DFT results

## InGa₂Te₂Se (Cm), ultrathin sheet, 2 layers thick
PBEsol+D3 results
ionization potential: 5.03 eV

## L12 MnPt3 (Pm-3m)
GGA-PBEsol results
unit-cell parameter a: 3.873 angstrom
experiment: a = 3.89 Å

## RhCo8 (I4/mmm), (100) surface, 14.9 Å film
r2SCAN meta-GGA results
density of states within about 0.2 eV of the Fermi energy: 0.779 states/eV per atom
spin polarisation near the Fermi level: -64.58 %
max. atomic spin moment ms: 2.172 μ_B

## Sr2AlNbO6 (Fm-3m), Mo substituting for Al, 1 in 4
r2SCAN meta-GGA results
total spin magnetic moment of the cell: 3 μ_B

## In₄Ga₂Sb₅P (C2)
GGA-PBEsol results
density of states within about 0.4 eV of the Fermi energy: 0.537 states/eV per atom
ΔH_mix relative to In₂GaSb₃ (C2/m) and In₂GaP₃ (C2/m): 2.011 meV/atom

## KLiAgVO₄ (I-4)
MACE-MPA-0+D3(BJ) (machine-learned potential) results
volume per atom: 13.8 Å³/atom

## SrS₂O₆, Cl atom occupying a S lattice site in a sheet, doped with 12.5% chlorine
WC results
electron affinity χ: 4.79 eV

## Mg2Cd2S3Se (Cmmm), neutral Cd-on-Mg antisite, 32-atom cell, from the pure elements
DFT-LDA results
remark: doubtful: it includes the strain energy of another functional's geometry
defect formation enthalpy ΔHf: 1.72 eV

## LiCuGa₂Se₄ (lithium copper gallium selenide) (I-42m), Si atom occupying a Ga lattice site, 1 out of 10
HSE06 hybrid DFT results
substitution energy E_sub: 2.14 eV

## Th-Pd-Pb compound ThPdPb (F-43m), Pt atom occupying a Pd lattice site, 1 out of 8
WC results
calculated largest Eg near the Fermi energy: 0.269 eV
calculated highest occupied to lowest unoccupied eigenvalue gap: 0.269 eV

## chalcopyrite MgGeP₂, Na atom occupying a Mg lattice site, 1 out of 8
GGA-PBEsol results
total spin magnetic moment of the cell: 0.928 μ_B
max. atomic spin moment ms: 0.086 μ_B

## InCrO₃ (indium chromium oxide) (R-3), (10-11) surface, thickness t = 8.6 Å
HSE06 hybrid DFT results
calculated band gap: 1.63 eV

## CaRh₂GaGe (calcium rhodium gallium germanide) (I4mm), neutral Ca vacancy, vs. pure elements, 25 atoms/cell
GGA-PBEsol results
defect formation enthalpy ΔHf: 3.62 eV

## W-Mo-Cr compound W₂Mo₈Cr (C2/m), (100) surface, thickness t = 15.3 Å
HSE06 hybrid DFT results
remark: doubtful: it includes the strain energy of another functional's geometry
E_surf: 3.89 J/m^2

## In₃Se₄ (indium selenide) (R-3m), Pt atom occupying an In lattice site (6-fold site), 1 out of 12
HSE06 hybrid DFT results
remark: doubtful: it includes the strain energy of another functional's geometry
substitution energy E_sub: -0.01 eV

## infinite-layer SrCuO₂ (P4/mmm), La atom occupying a Sr lattice site, 1 out of 8
HSE06 hybrid DFT results
density of states within about 0.4 eV of the Fermi energy: 0.130 states/eV per atom

## NbFeIrAl (F-43m), (110) surface, 4.3 Å film
HISS results
remark: doubtful: it includes the strain energy of another functional's geometry
E_surf: 1.88 J/m^2

## Ag₂RhBr₆ (silver rhodium bromide) (P-31m), ultrathin sheet, 2 layers thick
rVV10 results
density of states within about 0.2 eV of the Fermi energy: 0.978 states/eV per atom

## HfSn2S3Se3, neutral Sn-on-Se antisite (next to 2 Hf and 1 Sn) in a sheet, 27-atom cell
r2SCAN meta-GGA results
height difference Δz between the highest and lowest atoms: 3.995 angstrom
mean radial displacement of the defect's first coordination shell (positive outward): 0.100 angstrom
greatest distance moved by any host atom: 0.370 angstrom

## Ta-Ga-Al compound TaGa₂Al, thin (100)-oriented layer, thickness ≈ 11 Å, indexed as {110} in the underlying tetragonal cell, Sn substituted for the outermost Al
GGA-PBEsol results
work function Φ: 4.55 eV

## HfMoSi₄ (hafnium molybdenum silicide) (P4/mmm), (110) surface, thickness t = 6.8 Å
r2SCAN meta-GGA results
work function Φ: 4.09 eV

## Zn₂SiO₄ phase II, Be atom occupying a Zn lattice site, 1 out of 8
HSE06 hybrid DFT results
substitution energy E_sub: -1.93 eV

## HfNbWC₃ (hafnium niobium tungsten carbide) (P3m1), (11-20) surface, thickness t = 4.7 Å
PET-MAD-S 1.6 (machine-learned potential) results
E_surf: 3.45 J/m^2

## ZrV2O7 (Pa-3), Ru substituting for V, 1 in 8
GGA-PBEsol results
total spin magnetic moment of the cell: 1 μ_B
max. atomic spin moment ms: 0.430 μ_B